DFT results

At the GW (G0W0 from PBE) level, GaInP2 [P3m1] (+2% uniaxial strain along [0001]) shows a theoretical band gap of 1.21 eV. As measured, unstrained GaInP2 (phase not stated) has a band gap of 1.86 eV (lattice-matched to GaAs; varies with ordering). According to HSE, stannic oxide [P3221] has a theoretical band gap of 3.34 eV. In experiments on SnO2 (tetragonal, P42/mnm), the band gap is 3.6 eV. According to PBE0@PBE, AlGa2InO6 [R3] (-0.5% biaxial strain in the (0001) plane) has a theoretical band gap of 4.80 eV. At the GGA-PBEsol level, hexagonal tungstic oxide [P6/mmm] (+1% uniaxial strain along [1-100]) shows a theoretical band gap of 0.56 eV. In the lab, WO3 (P6/mmm) shows a band gap of 2.81 eV (nanostructure, UV-vis diffuse reflectance). At the r²SCAN level, Co2Mn [P-3m1] (+2% uniaxial strain along [1-100]) shows a theoretical band gap of 0.00 eV. At the GGA-PBEsol level, ZnMgGeO4 [Imma] (+2% uniaxial strain along [100], other dimensions held) shows a theoretical band gap of 1.72 eV. At the GGA-PBEsol level, silver aluminum oxide [P63/mmc] (+4.5% biaxial strain in the (0001) plane) shows a theoretical band gap of 1.56 eV. In the lab, AgAlO2 (Pna21) shows an optical gap of 2.8 eV (give or take 0.1, at an unstated temperature, by diffuse reflectance, on a powder). According to HSE, K2SeO [P63mc] has a theoretical band gap of 2.26 eV. At the PBE0@PBE level, Zn3WN4 [Pmn21] (-1.2% biaxial strain in the (100) plane) shows a theoretical band gap of 4.72 eV. When unstrained Zn3WN4 (Pmn21) is measured, the band gap is 4.0 eV (powder, diffuse reflectance). According to HSE06@PBE, WMoO6 [Amm2] (+2.4% shear strain between [100] and [010]) has a theoretical band gap of 2.88 eV. According to GGA-PBE, HfSnTe4 [Imma] has a theoretical band gap of 0.00 eV. According to HSEsol, TiHfCs4Cl12 [R-3m] has a theoretical band gap of 3.68 eV. At the PBE0@PBE level, NaNbSe2 [P63/mmc] (-1.2% biaxial strain in the (0001) plane) shows a theoretical band gap of 1.53 eV. According to r2SCAN+rVV10, TaWS4 [P-6m2] (+3% biaxial strain in the (0001) plane) has a theoretical band gap of 0.00 eV. According to r²SCAN, Al12CuIr3 [Pmm2] has a theoretical band gap of 0.00 eV. At the HSE06@PBE level, tetragonal hafnium dioxide (-3.6% biaxial strain in the (100) plane) shows a theoretical band gap of 6.16 eV. In experiments on unstrained HfO2 (phase not stated), the band gap is 5.78 eV. At the HSE06@PBE level, Zr3HfO8 [P-4m2] shows a theoretical band gap of 6.15 eV. According to GGA-PBE, InGaN2 [P3m1] (remark: doubtful: the gap is so narrow that the bands may be crossed or inverted) has a theoretical band gap of 0.11 eV. As measured, In0.5Ga0.5N (alloy, wurtzite, P63mc) has a band gap of 1.75 eV (film, 295 K, optical absorption). According to GGA-PBEsol, ZnMgSi2O6 [C2/c] has a theoretical band gap of 4.05 eV. According to LDA (VWN), B4 zinc(II) oxide (+1.5% uniaxial strain along [11-20]) has a theoretical band gap of 0.73 eV. As measured, unstrained ZnO (wurtzite, P63mc) has a band gap of 3.37 eV (bulk). According to PW91, HfVN2 [P-6m2] (+2.4% biaxial strain in the (0001) plane, other dimensions held) has a theoretical band gap of 0.00 eV. According to DFT-LDA, MgZn3S4 [P-43m] (-1% biaxial strain in the (111) plane) has a theoretical band gap of 2.03 eV. In experiments on Zn0.75Mg0.25S (alloy, P63mc), the band gap is 3.95 eV (film, 300 K, optical transmission). At the GW (G0W0 from PBE) level, GaBAs2 [P-4m2] shows a theoretical band gap of 0.91 eV. According to HSEsol, CuAu-ordered copper indium selenide (at 0.5 GPa) has a theoretical band gap of 0.61 eV. When CuInSe2 (chalcopyrite, I-42d) at ambient pressure is measured, the band gap is 1.05 eV (direct).